Simulation summary

| Formula | Symmetry | Method | Remark | Result | experiment |
|---|---|---|---|---|---|
| MgSiF6 | R-3 | r²SCAN | - | volume per atom 11 Å³ per atom | - |
| Nb3Fe8Al9 | P4/mmm | r²SCAN | - | total magnetic moment per atom 0.0 μB per atom | - |
| PbO | R3, No. 146 | r²SCAN+rVV10 | - | density 9.39 g/cm^3; formation energy with respect to competing phases 34 meV/atom; atomization energy per atom 4.18 eV per atom | PbO (phase not stated): density 9.53 g/cm³ (specific gravity; yellow lead oxide, sold as litharge), cohesive energy 661.5 kJ/mol (298 K) |
| CaMn2N2 | P-3m1, No. 164 | r²SCAN | - | largest local moment 3.45 μ_B; spontaneous magnetization 0.00 T | - |
| phenacite-type Li2WO4 | - | HSE | - | volume per atom 14 Å³ per atom | volume 13.61 Å³/atom (diffraction) |
| CsCuBr2 | Cmcm, No. 63 | r²SCAN+rVV10 | - | density 4.94 g/cm^3; formation energy with respect to competing phases 31 meV/atom; atomization energy per atom 3.16 eV per atom | - |
| HfAs | Fm-3m | r²SCAN | - | ΔH_f -1.1 eV per atom | - |
| ZrHgGeTe | P4/nmm | r²SCAN | - | total magnetic moment per atom 0.0 μB per atom | - |
| ScCu2 | I4/mmm, No. 139 | r²SCAN | - | volume per atom 15 Å³ per atom | - |
| Mg2TiO3(TeO3) | R-3, No. 148 | r²SCAN+rVV10 | - | ΔH_f -2.6 eV per atom | - |
| RbMn2N2 | I4/mmm | r²SCAN | - | total magnetic moment per atom 0.0 μB per atom | - |
| LiVCl2F4 | I4/mmm, No. 139 | r²SCAN+rVV10 | - | total magnetic moment per atom 0.0 μB per atom | - |
| RbNaZrF6 | P4/nmm, No. 129 | GGA-PBEsol | - | total magnetic moment per atom 0.0 μB per atom | - |
| KMnBr3 | Pnma, No. 62 | r²SCAN+U | the magnetic order is undecided | largest local moment 4.52 μ_B; spontaneous magnetization 0.00 T; ferromagnetic stabilization energy relative to the lowest competing magnetic order 0.0 meV per magnetic atom | - |
| NaVF3 | Fdd2 | r²SCAN+rVV10 | - | total magnetic moment per atom 0.0 μB per atom | - |
| Ca2CuO2Br2 | I4/mmm, No. 139 | r²SCAN linear response | - | spin-wave bandwidth (linear response) 524 meV; θ_CW (linear response) -281 K; magnon velocity from linear response 168.6 km/s; mean-field Néel temperature T_N from linear-response theory 459 K | - |
| Mn4NiSb5 | P-6m2, No. 187 | r²SCAN | - | density 7.12 g/cm^3; formation energy with respect to competing phases 25 meV/atom; atomization energy per atom 3.26 eV per atom; total density of states (TDOS) at E_F 0.43 per eV per atom | - |
| PrMnGeO5 | P-1, No. 2 | r²SCAN+U | - | density 5.76 g/cm^3; formation energy with respect to competing phases -7 meV/atom | - |
| TiMnAl | Amm2, No. 38 | r²SCAN | the magnetic order is undecided | largest local moment 3.05 μ_B; spontaneous magnetization 0.16 T; absolute spin polarisation at the Fermi level 5 % | - |
| Cs3Cu3Sb2 | R-3m | HSE | - | total magnetic moment per atom 0.0 μB per atom | - |
| Fe2ZnGaAl4 | Pnnm, No. 58 | r²SCAN | - | density 4.78 g/cm^3; formation energy with respect to competing phases 54 meV/atom; atomization energy per atom 3.64 eV per atom; total density of states (TDOS) at E_F 0.10 per eV per atom | - |
| ScMnGe | P4/nmm, No. 129 | r²SCAN | - | density 5.47 g/cm^3; atomization energy per atom 4.37 eV per atom; total density of states (TDOS) at E_F 0.738 per eV per atom | - |
| Fe2CoIr | P4/mmm | r²SCAN | - | largest local moment 3.25 μ_B; spontaneous magnetization 2.12 T; absolute spin polarisation at the Fermi level 63 %; ferromagnetic stabilization energy relative to the lowest competing magnetic order 15 meV per magnetic atom | - |
| LiPbOCl | C2/m, No. 12 | HSE | - | calculated energy band gap 3.5 eV | - |